First-principles data

DFT-r2SCAN predicts that L12 AuCu3 (Pm-3m) (-1.6% biaxial strain in the (001) plane) has a mean atomic volume of 13 Å^3/atom. Measurements on unstrained AuCu3 (Pm-3m) find a volume of 13.08 Å³/atom (diffraction).

PBE+U gives MgTi2CrO6 (P1) a mean atomic volume of 11 Å^3/atom.

rev-vdW-DF2 predicts that Ge1 Se1 Sn1 Te1 (Pmn21, no. 31) ([100] axis strained uniaxially by +1.5%) has a mean atomic volume of 28 Å^3/atom.

DFT-PBE gives Rb2PtS2 (Immm) (+1.5% biaxial strain in the (001) plane) a mean atomic volume of 28 Å^3/atom. When unstrained Rb2PtS2 (Immm) is measured, the volume is 26.33 Å³/atom (diffraction).

DFT (LDA) predicts that Se (Pm-3m) has a mean atomic volume of 21 Å^3/atom. As measured, Se (P21/c) has a volume of 28.47 Å³/atom (173 K, diffraction).

PET-OMAD-S (machine-learned potential) gives karrooite (MgTi2O5) (Cmcm) (-1% biaxial strain in the (100) plane) a mean atomic volume of 11 Å^3/atom. Experimentally, unstrained MgTi2O5 (Cmcm) has a volume of 11.37 Å³/atom (diffraction).

PET-OMat-S (machine-learned potential) gives Ge1 Mo1 Si1 (I4mm, no. 107) (+0.75% equibiaxial strain in (001)) a mean atomic volume of 15 Å^3/atom.

PET-OMat-S (machine-learned potential) predicts that Al4 C2 Ge1 (R3m, no. 160) has a mean atomic volume of 14 Å^3/atom.

DFT-PBEsol gives Co2 Fe2 Ni1 (I4mm, no. 107) a mean atomic volume of 11 Å^3/atom.

DFT (LDA) gives Co1 Fe2 Ni1 (Pmmm, no. 47) (-2% equibiaxial strain in (001)) a mean atomic volume of 10 Å^3/atom.

MACE-MPA-0 (machine-learned potential) gives Ag5 As1 S4 (Cmc21, no. 36) a mean atomic volume of 22 Å^3/atom.

DFT-PBE predicts that GST124 (I-4m2, no. 119) (at a pressure of 4 GPa) has a mean atomic volume of 30 Å^3/atom.

MEAM (force field) predicts that alpha-cobalt (P63/mmc, no. 194) has a mean atomic volume of 11 Å^3/atom. In the lab, it shows a volume of 11.07 Å³/atom (diffraction).

DFT-r2SCAN predicts that aluminum nitride (Fm-3m, no. 225) has a mean atomic volume of 8 Å^3/atom. In the lab, AlN (P63mc) shows a volume of 10.43 Å³/atom (diffraction).

DFT-PBEsol predicts that Au1 Cs2 I6 Sb1 (P4/mmm, no. 123) has a mean atomic volume of 41 Å^3/atom.

DFT-PBE predicts that Co1 Ge1 Mn1 (P63/mmc, no. 194) has a mean atomic volume of 13 Å^3/atom.